Ba5Ta4O15 [P-3m1] | r2SCAN meta-GGA | mean atomic volume 14 Å3/atom; vs measured: volume = 14.23 Å³/atom (diffraction)
TiPd2 [I4/mmm, No. 139] | MEAM (force field) | mean atomic volume 15 Å3/atom
Cs2HfBr6 [P-3m1, No. 164] | r2SCAN meta-GGA | mean atomic volume 36 Å3/atom
YFBr2 [P63/mmc] | HSE06+D3 | mean atomic volume 24 Å3/atom
NbV2C2 [R-3m, No. 166] | DFT (PBEsol) | mean atomic volume 11 Å3/atom
K2Au2SeS [Pmc21, No. 26] | DFT (PBEsol) | mean atomic volume 32 Å3/atom
In4BiSb2Se [I-42m, No. 121], -1% biaxial strain in the (100) plane | HSE06 hybrid DFT | mean atomic volume 36 Å3/atom
TiSSe [Pnma, No. 62] | r2SCAN meta-GGA | mean atomic volume 22 Å3/atom
CsLiCdTe2 [I-4m2, No. 119] | DFT (PBEsol) | mean atomic volume 33 Å3/atom
Mg2ZnN2 [I4/mmm], -3.6% biaxial strain in the (100) plane | DFT-LDA | mean atomic volume 11 Å3/atom
CrMo4 [R-3m, No. 166] | MS-PBEl | mean atomic volume 15 Å3/atom
ZrZn [Pnma, No. 62] | HSE06 hybrid DFT | mean atomic volume 19 Å3/atom; vs measured: ZrZn (Pm-3m): volume = 18.56 Å³/atom (diffraction)
SO3 [P21/c, No. 14] | SevenNet-l3i5+D3(BJ) (machine-learned potential) | mean atomic volume 14 Å3/atom; vs measured: volume = 13.78 Å³/atom (diffraction)
YAu5 [P6/mmm, No. 191] | MACE-MPA-0 (machine-learned potential) | mean atomic volume 21 Å3/atom
V5Cu [Cmmm, No. 65] | PET-OMat-S (machine-learned potential) | mean atomic volume 13 Å3/atom
NbW [Fd-3m, No. 227], -1% uniaxial strain along [001] | DFT (PBEsol) | mean atomic volume 16 Å3/atom
Pt4Si [I4/m, No. 87] | r2SCAN meta-GGA | mean atomic volume 15 Å3/atom
PtNi3Ge2 [P4mm, No. 99] | HSE06 hybrid DFT | mean atomic volume 13 Å3/atom
Zn4SnTe5 [I4/mmm, No. 139] | DFT (PBEsol) | mean atomic volume 24 Å3/atom
rhombohedral Bi2Se3 [R-3m, No. 166], -4.5% uniaxial strain along [0001] | r²SCAN+D3(BJ) | mean atomic volume 28 Å3/atom; vs measured: unstrained Bi2Se3 (R-3m): volume = 28.38 Å³/atom (diffraction)
SrZnGaN [P4/nmm, No. 129] | DFT (PBEsol) | mean atomic volume 18 Å3/atom
SrCaAg2Ni2Si4 [C222, No. 21] | mBEEF | mean atomic volume 18 Å3/atom
LiAgIn2Se3S [P1, No. 1] | MACE-MPA-0+D3(BJ) (machine-learned potential) | mean atomic volume 26 Å3/atom
BaSrPb2O6 [I-42m, No. 121] | r²SCAN50 | mean atomic volume 14 Å3/atom